Crystal & Symmetry & Case & Theory & Remark & Result & observed \\
\hline
InGaSe₂ & I222, No. 23 & (001)-plane biaxial strain: -0.75% & DFT (PBEsol) & - & E_strain 0.730 meV per atom; average in-plane stress (σxx + σyy)/2 (tensile > 0) -0.569 GPa & - \\
GeY3SbS7 & P3m1 & on the lattice of GeBi3SbS7 & vdW-DF-cx & - & calculated minimum direct band gap 1.256 eV & - \\
naquite (FeSi) & - & - & DFT (PBEsol) & - & atomic volume 11 A^3/atom & - \\
PdIn₄ & Ccce, No. 68 & - & MS2 & - & calculated electronic band gap 0.0 eV & - \\
Co₃GaN & Pm-3m, No. 221 & - & RPBE & - & magnetic moment per atom 0.6 μ_B/atom & - \\
Se & Pm-3m, No. 221 & - & PBE+D3 & doubtful & energy per atom referenced to the C2/m structure 0.17 meV per atom & - \\
α-cristobalite SiO₂ & P4₁2₁2, No. 92 & - & DFT (PBEsol) & - & energy per atom referenced to the C2221 structure -0.47 meV per atom & - \\
Li₄NCl & R-3m, No. 166 & (0001)-plane biaxial strain: -3%, cell clamped out of plane & DFT (PBE) & - & E_strain 8.901 meV per atom; average in-plane stress (σxx + σyy)/2 (tensile > 0) -3.978 GPa & - \\
ZrTi₂Nb₂N₅ & R3m, No. 160 & -3.6% [0001] uniaxial strain, lateral dimensions fixed & r2SCAN meta-GGA & - & average distance from each atom to its closest neighbor 2.152 Å; distance from zirconium to the closest atom in its first coordination shell 2.224 Å; longest Zr bond length in the first coordination shell 2.226 Å & - \\
AlPO₄ & I-4, No. 82 & - & HSE06@PBE & - & calculated electronic band gap 7.7 eV & AlPO4 (phase not stated): optical gap = 8.1 eV \\
ScAlO₃ & C2/m, No. 12 & - & SevenNet-0 (machine-learned potential) & - & atomic volume 11 A^3/atom & ScAlO3 (Pnma): volume = 9.30 Å³/atom (283 K, diffraction) \\
CoS & P6₃/mmc, No. 194 & external pressure of 2 GPa & LAK & - & average DOS within approximately ±0.2 eV of the Fermi level 0.513 states/eV per atom; average Fermi velocity 3.669 10⁵ m/s & - \\
SnGe₂N₄ & Pm, No. 6 & [100] axis strained uniaxially by -0.75% & DFT (PBE) & - & lattice constant a 8.208 Å; b-axis lattice constant 3.227 Å; c 8.335 Å; calculated density 5.446 g/cm^3; average distance from each atom to its closest neighbor 1.893 Å; distance from tin to the closest atom in its first coordination shell 1.989 Å & - \\
ZrTiO₄ & I-4m2, No. 119 & (001)-plane biaxial strain: -2% & DFT-LDA & - & E_strain 8.900 meV per atom; average in-plane stress (σxx + σyy)/2 (tensile > 0) -5.508 GPa & - \\
wurtzite H₄NF & - & - & revPBE+D3(BJ) & - & CBM effective mass 0.60 m_e & - \\
Ga2Al4As3Sb3 & Cm & +6.75% shear strain between [100] and [010] & BLYP & doubtful: the gap is so narrow that the bands may be crossed or inverted & calculated electronic band gap 0.1 eV & - \\
WMoS₂Se₂ & P3m1, No. 156 & - & DFT-LDA & doubtful: it includes the strain energy of another functional's geometry & formation enthalpy -0.9 eV per atom & - \\
Sn₃SiC₄ & P-43m, No. 215 & (001)-plane biaxial strain: +1.6%, cell clamped out of plane & LAK & - & hole effective mass (harmonic mean over directions) 0.439 m_e; E_strain 7.965 meV per atom; average in-plane stress (σxx + σyy)/2 (tensile > 0) 5.247 GPa & - \\
ZrSiC₂ & P6₃mc, No. 186 & - & r2SCAN meta-GGA & - & hole effective mass (harmonic mean over directions) 0.306 m_e & - \\
NaHTeO₄ & P2₁/c, No. 14 & - & MACE-MPA-0 (machine-learned potential) & - & incompressibility 20 GPa & - \\
MnCr₂O₄ & F-43m, No. 216 & (001)-plane biaxial strain: +2% & DFT (PBEsol) & - & calculated electronic band gap 0.6 eV & unstrained MnCr2O4 (Fd-3m): band gap = 2.5 eV (single crystal, 10 K, optical conductivity onset from reflectivity) \\
Y₃In₂AlN₆ & P4mm, No. 99 & - & BLYP & - & calculated electronic band gap 0.5 eV & - \\
hexagonal WN & P-6m2, No. 187 & - & DFT (PBE) & - & minimum optical phonon frequency ω_min at the Γ point (imaginary modes negative) 450.7 cm⁻¹ & - \\
ilmenite-type LiTaO₃ & - & - & vdW-DF-cx & - & calculated minimum direct band gap 4.449 eV & LiTaO3 (R3c): smallest direct gap = 4.9 eV (298 K) \\
GeSb & Fm-3m, No. 225 & - & RPBE+SOC & - & calculated electronic band gap 0.0 eV & - \\
YbMnO2 & R-3m & - & PET-OMat-S (machine-learned potential) & not the ground state & arithmetic mean of the Voigt and Reuss shear moduli 46.16 GPa; Hill Young's modulus EH 121.4 GPa; elastic constant C11 207.2 GPa; elastic constant C12 101.8 GPa; elastic constant C13 57.19 GPa; elastic constant C33 160.7 GPa & - \\
HfSnO₄ & Cmmm, No. 65 & [001] axis strained uniaxially by -1% & DFT (PBE) & - & E_strain 1.393 meV per atom; uniaxial stress σ (positive in tension) -3.403 GPa & - \\
Co₂AgCu & P2/m, No. 10 & (001)-plane biaxial strain: +0.75% & DFT (PBEsol) & - & atomic volume 12 A^3/atom & - \\
Ge₂InTaO₆ & P4/mmm, No. 123 & - & vdW-DF-cx & - & atomic volume 13 A^3/atom & - \\
Sn2Ge7Pb3 & P3m1 & - & DFT (PBE) & - & atomic volume 31 A^3/atom & - \\
Co₂CrGa & Fm-3m, No. 225 & - & DFT-LDA & - & magnetic moment per atom 0.8 μ_B/atom & saturation moment per atom = 0.7525 μB \\
C₃Si₇ & Imm2, No. 44 & - & DFT (PBE) & - & calculated electronic band gap 0.0 eV & - \\